Calculated properties

## Ca5Ga3 in I4/mcm
DFT (r2SCAN) results
mean linear CTE at room temperature: 18.1 10⁻⁶/K
α$_{L}$ (full QHA, 300 K): 19.6 10⁻⁶/K
Grüneisen parameter γ at room temperature: 1.26
thermal pressure coefficient at room temperature: 1.8 MPa/K
ZPE-induced relative change in equilibrium volume: 0.51 % of volume
average atomic volume at room temperature: 29.65 Å³/atom

## monoclinic Ba$_{2}$ZnO$_{3}$ in C2/c
DFT (r2SCAN) results
mean linear CTE at room temperature: 13.0 10⁻⁶/K
α$_{L}$ (full QHA, 300 K): 13.9 10⁻⁶/K
Grüneisen parameter γ at room temperature: 1.46
thermal pressure coefficient at room temperature: 3.1 MPa/K
ZPE-induced relative change in equilibrium volume: 0.63 % of volume
average atomic volume at room temperature: 17.67 Å³/atom
lab value: volume 17.36 Å³/atom (diffraction)

## monoclinic CoNbO$_{4}$ in C2/m
r2SCAN+U results
mean linear CTE at room temperature: 3.1 10⁻⁶/K
average linear CTE (300–1000 K): 4.4 10⁻⁶/K
α$_{L}$ (full QHA, 300 K): 3.1 10⁻⁶/K
Grüneisen parameter γ at room temperature: 0.69
thermal pressure coefficient at room temperature: 1.7 MPa/K
ZPE-induced relative change in equilibrium volume: 0.61 % of volume

## hexagonal SrPtSb in P$\bar{6}$m2
r2SCAN+rVV10 results
mean linear CTE at room temperature: 12.2 10⁻⁶/K
α$_{L}$ (full QHA, 300 K): 13.0 10⁻⁶/K
electronic component α$_{e}$ of the coefficient of thermal expansion: 0.2 10⁻⁶/K
Grüneisen parameter γ at room temperature: 1.40
thermal pressure coefficient at room temperature: 2.2 MPa/K
ZPE-induced relative change in equilibrium volume: 0.28 % of volume

## FeGa3 in P42/mnm
DFT (r2SCAN) results
mean linear CTE at room temperature: 8.8 10⁻⁶/K
average linear CTE (300–1000 K): 9.4 10⁻⁶/K
α$_{L}$ (full QHA, 300 K): 9.1 10⁻⁶/K
Grüneisen parameter γ at room temperature: 1.23
thermal pressure coefficient at room temperature: 3.0 MPa/K
ZPE-induced relative change in equilibrium volume: 0.44 % of volume

## Gd2O3 in Ia-3
DFT (r2SCAN) results
mean linear CTE at room temperature: 6.7 10⁻⁶/K
average linear CTE (300–1000 K): 7.7 10⁻⁶/K
α$_{L}$ (full QHA, 300 K): 6.9 10⁻⁶/K
Grüneisen parameter γ at room temperature: 1.28
thermal pressure coefficient at room temperature: 2.8 MPa/K
ZPE-induced relative change in equilibrium volume: 0.55 % of volume
lab value: linear thermal expansion coefficient 10.5 10⁻⁶/K (293 to 1273 K)

## tetragonal Bi$_{2}$OS$_{2}$ in P4/nmm
r2SCAN+rVV10 results
mean linear CTE at room temperature: 15.0 10⁻⁶/K
average linear CTE (300–1000 K): 15.6 10⁻⁶/K
α$_{L}$ (full QHA, 300 K): 17.0 10⁻⁶/K
Grüneisen parameter γ at room temperature: 1.70
thermal pressure coefficient at room temperature: 3.0 MPa/K
ZPE-induced relative change in equilibrium volume: 0.51 % of volume

## rhombohedral lanthanum aluminium oxide
DFT (r2SCAN) results
mean linear CTE at room temperature: 8.0 10⁻⁶/K
average linear CTE (300–1000 K): 9.6 10⁻⁶/K
α$_{L}$ (full QHA, 300 K): 8.3 10⁻⁶/K
Grüneisen parameter γ at room temperature: 1.64
thermal pressure coefficient at room temperature: 4.7 MPa/K
ZPE-induced relative change in equilibrium volume: 0.80 % of volume
lab value: linear thermal expansion coefficient 10 10⁻⁶/K (rhombohedral perovskite, approximate value)

## luzonite-type In$_{0.25}$Ga$_{0.75}$P in P$\bar{4}$3m
DFT (r2SCAN) results
mean linear CTE at room temperature: 5.4 10⁻⁶/K
average linear CTE (300–1000 K): 6.2 10⁻⁶/K
α$_{L}$ (full QHA, 300 K): 5.5 10⁻⁶/K
Grüneisen parameter γ at room temperature: 0.77
thermal pressure coefficient at room temperature: 1.3 MPa/K
ZPE-induced relative change in equilibrium volume: 0.45 % of volume

## tetragonal Ag$_{2}$HgGeS$_{4}$ in I$\bar{4}$2m
DFT (r2SCAN) results
mean linear CTE at room temperature: 4.9 10⁻⁶/K
average linear CTE (300–1000 K): 5.6 10⁻⁶/K
α$_{L}$ (full QHA, 300 K): 5.1 10⁻⁶/K
Grüneisen parameter γ at room temperature: 0.53
thermal pressure coefficient at room temperature: 0.87 MPa/K
ZPE-induced relative change in equilibrium volume: 0.48 % of volume

## epsilon-Ag3Sn in Pmmn
DFT (r2SCAN) results
mean linear CTE at room temperature: 24.0 10⁻⁶/K
α$_{L}$ (full QHA, 300 K): 31.0 10⁻⁶/K
electronic component α$_{e}$ of the coefficient of thermal expansion: 0.1 10⁻⁶/K
Grüneisen parameter γ at room temperature: 2.87
thermal pressure coefficient at room temperature: 6.2 MPa/K
ZPE-induced relative change in equilibrium volume: 0.46 % of volume
lab value: linear thermal expansion coefficient 22.2 10⁻⁶/K (289 to 509 K)

## WC-type ruthenium monoboride
DFT (r2SCAN) results
mean linear CTE at room temperature: 5.3 10⁻⁶/K
average linear CTE (300–1000 K): 6.6 10⁻⁶/K
α$_{L}$ (full QHA, 300 K): 5.4 10⁻⁶/K
electronic component α$_{e}$ of the coefficient of thermal expansion: 0.1 10⁻⁶/K
Grüneisen parameter γ at room temperature: 1.62
thermal pressure coefficient at room temperature: 5.0 MPa/K

## rhombohedral CaNi$_{4}$O$_{8}$ in R$\bar{3}$m
r2SCAN+U results
mean linear CTE at room temperature: 6.0 10⁻⁶/K
average linear CTE (300–1000 K): 7.5 10⁻⁶/K
α$_{L}$ (full QHA, 300 K): 6.1 10⁻⁶/K
Grüneisen parameter γ at room temperature: 0.71
thermal pressure coefficient at room temperature: 1.7 MPa/K
ZPE-induced relative change in equilibrium volume: 0.76 % of volume

## CuInCr4Se8 in F-43m
DFT (r2SCAN) results
mean linear CTE at room temperature: 9.8 10⁻⁶/K
average linear CTE (300–1000 K): 10.3 10⁻⁶/K
α$_{L}$ (full QHA, 300 K): 10.3 10⁻⁶/K
Grüneisen parameter γ at room temperature: 1.21
thermal pressure coefficient at room temperature: 2.2 MPa/K
ZPE-induced relative change in equilibrium volume: 0.44 % of volume

## cubic Nb$_{3}$Al$_{2}$C in P4$_{1}$32
DFT (r2SCAN) results
mean linear CTE at room temperature: 6.3 10⁻⁶/K
average linear CTE (300–1000 K): 7.2 10⁻⁶/K
α$_{L}$ (full QHA, 300 K): 6.5 10⁻⁶/K
electronic component α$_{e}$ of the coefficient of thermal expansion: 0.1 10⁻⁶/K
Grüneisen parameter γ at room temperature: 1.57
thermal pressure coefficient at room temperature: 3.7 MPa/K

## LaCuO3 in R-3c
DFT (r2SCAN) results
mean linear CTE at room temperature: 9.9 10⁻⁶/K
α$_{L}$ (full QHA, 300 K): 10.5 10⁻⁶/K
Grüneisen parameter γ at room temperature: 1.71
thermal pressure coefficient at room temperature: 5.0 MPa/K
ZPE-induced relative change in equilibrium volume: 0.76 % of volume
average atomic volume at room temperature: 11.63 Å³/atom
lab value: volume 11.54 Å³/atom (diffraction)